SnGeS4, 2D slab, -2% in-plane uniaxial strain perpendicular to the shortest lattice vector; MS2; ionization energy 6.80 eV
rhombohedral BaTi2HfO6 (space group No. 155), under an applied pressure of 3 GPa; GGA-PBEsol; mean atomic volume 11.7 A^3/atom
tetragonal Ca2CuSbO4 (space group No. 123); GGA-PBE; calculated energy gap 0.00 eV
tetragonal Sr2ZrTiO6 (space group No. 87); r²SCAN+D3(BJ)-ATM; calculated minimum direct band gap 3.135 eV
hexagonal InGaBiI (space group No. 186); PBE+D3(BJ); crystallographic density Dx 6.014 g/cm³; mean nearest-neighbour distance 2.832 Å; unit-cell edge length a 5.076 Å; c 12.88 Å; average nearest-neighbor distance at the 3-coordinate I site 2.931 Å
orthorhombic Ta3Nb3In2 (space group No. 25); MACE-MPA-0 (machine-learned potential); E_form 0.06 eV per atom
Si5C4Ge (space group R3m); LDA; mean atomic volume 12.0 A^3/atom
cubic indium nitride; LAK (remark: doubtful: so small a gap may close between the k-points); calculated energy gap 0.06 eV; vs observed: band gap 0.61 eV (zincblende, direct)
orthorhombic GaAl5As6 (space group No. 25); GGA-PBEsol; mean atomic volume 22.9 A^3/atom
Pd2AgLi (space group Fm-3m); GGA-PBEsol; lowest zone-center optical phonon frequency (negative if imaginary) 128.3 cm^-1
tetragonal LaNi2P2 (space group No. 139), -2% strain applied along the [110] axis; GGA-PBE; mean atomic volume 15.4 A^3/atom; vs observed: unstrained LaNi2P2 (I4/mmm): volume 15.47 Å³/atom (diffraction)
tetragonal lead titanate, -1.5% biaxial strain parallel to (110), zero out-of-plane strain; GGA-PBEsol; static dielectric constant κ 85.8; vs observed: unstrained PbTiO3 (perovskite, P4mm): static permittivity 200 (approximate value)
GaAlAsBi (space group I212121); PET-OMAD-S (machine-learned potential); E_form -0.11 eV per atom
rhombohedral MgZnTe2 (space group No. 166); rSCAN; ⟨vF⟩ 4.186 10⁵ m/s
rhombohedral Y6MoO12 (space group No. 148); GGA-PBEsol (remark: doubtful: it includes the strain energy of another functional's geometry); E_form -3.40 eV per atom
SrCaZr2O6 (space group P4/mmm); GGA-PBEsol (remark: doubtful); mh* (harmonic average over directions) 1.270 m0
tetragonal Na2La2Ti3O10 (space group No. 139); r²SCAN; calculated energy gap 2.65 eV; vs observed: band gap 3.5 eV (powder)
orthorhombic GdCu6Zn2In4 (space group No. 71); PBE+U; mean atomic volume 16.9 A^3/atom
cubic barium titanate (space group No. 221); PBE+SOC; mean atomic volume 13.0 A^3/atom; vs observed: volume 13.61 Å³/atom (diffraction)
tetragonal Rb3Ca2Cl7 (space group No. 139); LDA (remark: doubtful: it includes the strain energy of another functional's geometry); E_form -2.50 eV per atom
Sn3SiGe4 (space group P-43m); r²SCAN; G_VRH 40.67 GPa; VRH Young's modulus 99.46 GPa; C11 99.20 GPa; C12 40.08 GPa; C44 50.37 GPa
SnSi4C5 (space group R3m), +3% uniaxial strain along [11-20]; GFN1-xTB (tight binding); electron band mass 0.66 m0
hexagonal Ti5Sn3 (space group No. 193), biaxially strained by -1.2% in the (0001) plane; GGA-PBE; out-of-plane strain ε⊥ for the (0001) orientation 0.544 %
zinc blende ZnTe, +1.5% biaxial strain parallel to (001), zero out-of-plane strain; GGA-PBE (remark: doubtful); average electronic part of the relative permittivity 9.471; vs observed: unstrained ZnTe (F-43m): electronic permittivity 7.28 (300 K)